Simulation summary

According to SCAN, TaSbO5 (space group Cmmm) has a theoretical minimum direct band gap of 0.528 eV.
According to GFN1-xTB (tight binding), GeC7 (space group P-43m) (-1% biaxial strain in the (001) plane) has an orientationally averaged effective hole mass (harmonic average) of 0.460 mₑ, an E_strain of 3.504 meV per atom and an average in-plane normal stress (+ tensile, − compressive) of -7.959 GPa.
At the MACE-MPA-0 (machine-learned potential) level, Bi2MoO6 (space group Cmce) (at a pressure of 8 GPa) shows a volume per atom of 13.1 Å3/atom. When Bi2MoO6 (Pca21) at ambient pressure is measured, the volume is 13.64 Å³/atom (diffraction).
At the PBEsol level, InAl5As6 (space group Pmm2) shows a lattice constant a of 4.060 Å, a b-axis lattice constant of 12.19 Å, a cell length c of 5.728 Å, a density of 4.095 g cm⁻³ and a ⟨dNN⟩ of 2.467 Å.
According to rev-vdW-DF2, B2CO (space group P3m1) has an E_f of -0.83 eV/atom.
According to PBEsol, hcp Ti has a min. optical phonon freq. at Γ (imag. as negative) of 126.7 cm⁻¹.
At the PBE level, Y2Al3BN6 (space group Cm) (at a pressure of 3 GPa) (remark: doubtful) shows a CBM effective mass of 0.51 mₑ.
According to PBE+D3(BJ), MoReS2Te2 (space group P-6m2) has a lattice constant a of 3.374 Å, a cell length c of 12.64 Å, a density of 8.011 g cm⁻³ and a ⟨dNN⟩ of 2.553 Å.